Computed values

| formula | space group | system | method | result | experimental value |
|---|---|---|---|---|---|
| zirconium titanium carbide Zr2TiC | P6_3/mmc | - | DFT (PBEsol) | unit-cell parameter a 3.219 Å; unit-cell parameter c 15.06 Å; mass density 5.958 g/cm³; average nearest-neighbor distance ⟨dNN⟩ 2.476 Å; shortest center-to-vertex distance in the Zr coordination polyhedron 2.277 Å; longest Zr–X distance (X = first-shell neighbor) 2.277 Å | - |
| scheelite lanthanum niobate | - | -1.5% biaxial strain in the (001) plane | DFT (PBEsol) | unit-cell parameter a 5.292 Å; unit-cell parameter c 11.67 Å; mass density 6.011 g/cm³; average nearest-neighbor distance ⟨dNN⟩ 1.960 Å; shortest center-to-vertex distance in the La coordination polyhedron 2.448 Å; longest La–X distance (X = first-shell neighbor) 2.494 Å | unstrained LaNbO4 (monoclinic, C2/c): density = 5.906 g/cm³ (powder, X-ray density, XRD unit cell) |
| ordered Zr0.5Ti0.5Si0.5Ge0.5 | Pm | - | DFT (PBEsol) | unit-cell parameter a 2.964 Å; length of lattice vector b 3.769 Å; unit-cell parameter c 5.983 Å; mass density 6.056 g/cm³; average nearest-neighbor distance ⟨dNN⟩ 2.641 Å; β (conventional cell) 100.4 deg | - |
| scandium tantalate | P-4m2 | at 10 GPa | DFT (PBEsol) | unit-cell parameter a 3.446 Å; unit-cell parameter c 5.029 Å; mass density 8.061 g/cm³; average nearest-neighbor distance ⟨dNN⟩ 2.007 Å; shortest center-to-vertex distance in the Ta coordination polyhedron 1.975 Å; longest Ta–X distance (X = first-shell neighbor) 1.975 Å | - |
| hexagonal NiSe | P63/mmc | -1% biaxial strain in the (0001) plane | DFT (PBEsol) | unit-cell parameter a 3.616 Å; unit-cell parameter c 5.159 Å; mass density 7.827 g/cm³; average nearest-neighbor distance ⟨dNN⟩ 2.454 Å; shortest center-to-vertex distance in the Se coordination polyhedron 2.454 Å; longest Se–X distance (X = first-shell neighbor) 2.454 Å | unstrained NiSe (NiAs type, P63/mmc): a = 3.7, c = 5.3 Å; unstrained NiSe (hexagonal, P63/mmc): density = 7.2 g/cm³ (298 K) |
| lanthanum yttrium scandium oxide LaYSc2O6 | P-6m2 | - | DFT (PBE) | unit-cell parameter a 3.676 Å; unit-cell parameter c 24.81 Å; mass density 4.732 g/cm³; average nearest-neighbor distance ⟨dNN⟩ 2.131 Å; shortest center-to-vertex distance in the Y coordination polyhedron 2.330 Å; longest Y–X distance (X = first-shell neighbor) 2.333 Å | - |
| NiAs-type platinum monobismuthide | - | - | DFT (PBEsol) | unit-cell parameter a 4.366 Å; unit-cell parameter c 5.485 Å; mass density 14.82 g/cm³; average nearest-neighbor distance ⟨dNN⟩ 2.806 Å; minimum distance from Pt to any other atom 2.742 Å | a = 4.314, c = 5.493 Å (295 K, powder X-ray diffraction) |
| Ta-W compound TaW5 | Cmmm | at 3 GPa | DFT (PBEsol) | unit-cell parameter a 3.161 Å; length of lattice vector b 4.482 Å; unit-cell parameter c 13.41 Å; mass density 19.24 g/cm³; average nearest-neighbor distance ⟨dNN⟩ 2.718 Å; average distance from the Ta site to its 8 nearest neighbors 2.762 Å | - |
| iron diantimonide | Pnnm | - | DFT (PBEsol) | unit-cell parameter a 5.775 Å; length of lattice vector b 6.428 Å; unit-cell parameter c 3.118 Å; mass density 8.588 g/cm³; average nearest-neighbor distance ⟨dNN⟩ 2.525 Å; shortest center-to-vertex distance in the Sb coordination polyhedron 2.525 Å | a = 5.833, b = 6.538, c = 3.197 Å (diffraction, on the paper's own axes), density = 8.27 g/cm³ (seinajokite, marcasite type) |
| Ta3Nb3CN5 | Cm | - | DFT (PBEsol) | unit-cell parameter a 12.13 Å; length of lattice vector b 2.974 Å; unit-cell parameter c 7.531 Å; mass density 11.89 g/cm³; average nearest-neighbor distance ⟨dNN⟩ 2.186 Å; β (conventional cell) 111.8 deg | - |
| iron nickel hafnium oxide FeNiHf2O6 | R3 | - | DFT (PBEsol) | unit-cell parameter a 5.305 Å; unit-cell parameter c 13.77 Å; mass density 8.421 g/cm³; average nearest-neighbor distance ⟨dNN⟩ 2.035 Å; shortest center-to-vertex distance in the Ni coordination polyhedron 2.087 Å; longest Ni–X distance (X = first-shell neighbor) 2.127 Å | - |
| ordered W0.875Mo0.125 | C2/m | -1.6% uniaxial strain along [010] | DFT (PBE) | unit-cell parameter a 5.535 Å; length of lattice vector b 8.846 Å; unit-cell parameter c 5.538 Å; mass density 17.98 g/cm³; average nearest-neighbor distance ⟨dNN⟩ 2.727 Å; shortest center-to-vertex distance in the W coordination polyhedron 2.726 Å | - |
| HInO2 | Pmn21 | - | DFT (PBEsol) | unit-cell parameter a 3.293 Å; length of lattice vector b 4.555 Å; unit-cell parameter c 5.294 Å; mass density 6.182 g/cm³; average nearest-neighbor distance ⟨dNN⟩ 1.433 Å | a = 3.27, b = 4.56, c = 5.26 Å (diffraction, on the paper's own axes), density = 6.25 g/cm³ (X-ray density) |
| InSbSeTe2 | - | sheet | DFT (PBE) | unit-cell parameter a 4.225 Å; average nearest-neighbor distance ⟨dNN⟩ 2.949 Å; thickness t measured between outermost atomic centres 6.829 Å; shortest center-to-vertex distance in the Sb coordination polyhedron 2.992 Å; longest Sb–X distance (X = first-shell neighbor) 3.028 Å | - |
| Ag-Cu-Sn compound Ag2CuSn | Pmm2 | - | DFT (PBE) | unit-cell parameter a 4.718 Å; length of lattice vector b 5.988 Å; unit-cell parameter c 5.074 Å; mass density 9.222 g/cm³; average nearest-neighbor distance ⟨dNN⟩ 2.876 Å; shortest center-to-vertex distance in the Ag coordination polyhedron 2.857 Å | - |
| indium aluminum nitride InAl2N3 | P3m1 | -1% uniaxial strain along [1-100] | DFT (PBEsol) | unit-cell parameter a 3.222 Å; unit-cell parameter c 15.92 Å; mass density 4.860 g/cm³; average nearest-neighbor distance ⟨dNN⟩ 1.937 Å; shortest center-to-vertex distance in the Al coordination polyhedron 1.873 Å; longest Al–X distance (X = first-shell neighbor) 1.953 Å | - |